First-principles data

Task: estimate the PBEsol result for Si substituting for B (site 5 of 7) in B7N5P2 (R3m) (14.3% Si).
Answer: lattice constant a 2.625 Å, lattice constant c 55.01 Å, mean distance from the doped site to its nearest neighbour 2.105 Å and change in volume per atom 6.665 %

Q: What does HSE06 give for trigonal Cs₂F₆Pb (P3̄m1, No. 164)?
A: The lattice constant a is 6.500 Å, the lattice constant c is 5.125 Å, the density is 5.197 g/cm³, the mean distance to the nearest neighbour is 2.314 Å and the shortest distance between two atoms is 2.069 Å.

Q: What does r²SCAN give for a Rh-for-Pd substitution (RhPd) in monoclinic F₈LaPd₂ (C2/m, No. 12) (1 of 6 replaced)?
A: The lattice constant a is 8.000 Å, the lattice constant b is 7.825 Å, the lattice constant c is 5.606 Å, the mean distance from the doped site to its 4 nearest neighbours is 1.976 Å and the change in volume per atom is -0.864 %.

Task: estimate the r²SCAN result for tetragonal AsO₄Ru (I4₁md, No. 109).
Answer: lattice constant a 6.345 Å and lattice constant c 6.014 Å

When Mg2Pb (Fm-3m) is measured, a = 6.836 Å (diffraction).
Task: estimate the r²SCAN result for Mg2Pb (Fm-3m).
Answer: lattice constant a 6.820 Å

When Ta2Ni (I4/mcm) is measured, a = 6.216, c = 4.872 Å (diffraction).
Task: estimate the r²SCAN result for CuAl2-type Ta2Ni (I4/mcm).
Answer: lattice constant a 6.189 Å and lattice constant c 4.842 Å

Task: estimate the PBEsol result for a Pt-for-Au substitution (PtAu) in hexagonal Au₂U (P6/mmm, No. 191) (1 of 24 replaced) (remark: not the ground state).
Answer: lattice constant a 4.774 Å, lattice constant c 2.928 Å, mean distance from the doped site to its 11 nearest neighbours 2.957 Å and change in volume per atom -0.380 %

Task: estimate the r²SCAN result for a Se-for-B substitution (SeB) in AlB2-type scandium diboride (1 of 16 replaced).
Answer: lattice constant a 3.180 Å, lattice constant c 3.591 Å, mean distance from the doped site to its 3 nearest neighbours 2.068 Å and change in volume per atom 4.287 %

Q: What does r²SCAN give for tetragonal MgP₂Pd₅Y (P4/mmm, No. 123)?
A: The lattice constant a is 4.081 Å and the lattice constant c is 8.534 Å.

Task: estimate the r²SCAN result for a Mn-for-Cr substitution (MnCr) in tetragonal CrTa₃W₄ (P4/mmm, No. 123) (1 of 4 replaced).
Answer: lattice constant a 3.174 Å, lattice constant c 12.72 Å, mean distance from the doped site to its 8 nearest neighbours 2.670 Å and change in volume per atom -0.096 %

Q: What does r²SCAN give for rhombohedral MnSe₈Ti₄ (R3̄m, No. 166)?
A: The lattice constant a is 7.199 Å and the lattice constant c is 19.11 Å.

Q: What does PBEsol give for tetragonal CrFe₂Rh (I4/mmm, No. 139) (remark: doubtful)?
A: The lattice constant a is 3.607 Å, the lattice constant c is 7.261 Å, the density is 9.374 g/cm³, the mean distance to the nearest neighbour is 2.550 Å and the shortest distance between two atoms is 2.550 Å.

Q: What does PBEsol give for Y4Au2MgGa (C2/m)?
A: The lattice constant a is 8.700 Å, the lattice constant b is 5.056 Å, the lattice constant c is 8.975 Å, the density is 7.525 g/cm³, the mean distance to the nearest neighbour is 3.008 Å and the mean distance from Mg to its 14 nearest neighbours is 3.275 Å.

Task: estimate the r²SCAN+D3(BJ) result for monoclinic SSe₃SnTi (Pm, No. 6).
Answer: lattice constant a 6.024 Å, lattice constant b 3.637 Å, lattice constant c 6.483 Å, density 5.093 g/cm³, mean distance to the nearest neighbour 2.551 Å and β of the conventional cell 91.08 °

Q: What does HSE06 give for an Al-for-Sc substitution (AlSc) in wolframite-type scandium orthoniobate (1 of 4 replaced)?
A: The lattice constant a is 4.724 Å, the lattice constant b is 5.633 Å, the lattice constant c is 5.031 Å, the mean distance from the doped site to its 6 nearest neighbours is 1.968 Å and the change in volume per atom is -3.488 %.

Task: estimate the r²SCAN result for tetragonal InIr₂SiSr₂ (P4mm, No. 99).
Answer: lattice constant a 4.348 Å and lattice constant c 7.731 Å